Calculated properties

Task: estimate the r2SCANh result for orthorhombic barium metaniobate in Pmma.
Answer: calculated bandgap 3.15 eV
Experiment gives BaNb2O6 (C2221) a band gap of 3.77 eV (powder, diffuse reflectance).

Q: What does r2SCAN+rVV10 give for hexagonal silver aluminate in P6<sub>3</sub>/mmc?
A: The CB to CB+1 separation ΔE at the CBM k-point is 1.70 eV, the closest approach in energy of the top valence band to the next lower band around the VBM is 0.00 eV, the minimum eigenvalue of the hole effective-mass tensor is 2.54 m0, the maximum eigenvalue of the hole effective-mass tensor is 2.60 m0, the magnitude of the exchange splitting of the valence band edge is 0.00 eV and the splitting between the top two valence bands at the VBM is 0.31 eV.

Task: estimate the DFT-r2SCAN result for Fe8Ni in R-3.
Answer: site magnetic moment (max.) 2.84 μB, magnetization 2.49 T, magnitude of the spin polarisation of the Fermi-level density of states 46 % and magnetic energy difference ΔE = E<sub>other</sub> − E<sub>FM</sub> (lowest-energy other order) 265 meV per magnetic atom

Q: What does DFT-r2SCAN give for a (111) slab of orthorhombic Ge1 Nb1 Pt1 in Pnma (remark: perhaps lowered by a distortion)?
A: The surface formation energy is 1.55 J m⁻².